Computed values

hybrid DFT (HSE06) predicts that orthorhombic Cu₂SiS₃ [#36] has a calculated band gap of 2.38 eV. Experimentally, Cu2SiS3 (phase not stated) has a band gap of 2.56 eV.
DFT (r2SCAN) gives spinel MnV₂O₄ an enthalpy of formation of -2.48 eV per atom.
DFT (r2SCAN) gives perovskite YMO a largest local moment of 3.23 μB, a magnetization of 0.00 T and an energy of the lowest non-ferromagnetic order relative to the ferromagnetic state of -6 meV per magnetic atom. In the lab, it shows an ordered moment of 3.89 μB (for Mn, the amplitude of a sinusoidal modulation, at 1.7 K, by neutron diffraction, on a polycrystal). In the lab, YMnO3 (hexagonal, P63cm) shows a saturation moment per atom of 0.04 μB (in a saturating field, average per Mn over oxygen-deficient strained film on Al2O3 with coexisting ferromagnetic and antiferromagnetic regions, SQUID magnetometry).
DFT (r2SCAN) gives rhombohedral Fe₂Ir₃ [#166] a G of 140 GPa and a Young's modulus of 359 GPa.
hybrid DFT (HSE06) gives cubic V₄SiSe₄S₄ [#216] a calculated minimum direct energy gap of 1.48 eV.
DFT (r2SCAN) predicts that orthorhombic DyNiSn [#62] has a mass per unit volume of 9.38 g/cm3, an E_hull (compound itself excluded from the hull) of -43 meV atom⁻¹ and a DOS(E_F) of 0.53 per eV per atom.
DFT (r2SCAN) gives B3 silver(I) fluoride a volume per atom of 19.1 Å³ per atom. Measurements on AgF (Fm-3m) find a volume of 14.89 Å³/atom (diffraction).
DFT (r2SCAN) predicts that orthorhombic LaRhAl [#62] has a volume per atom of 21.0 Å³ per atom.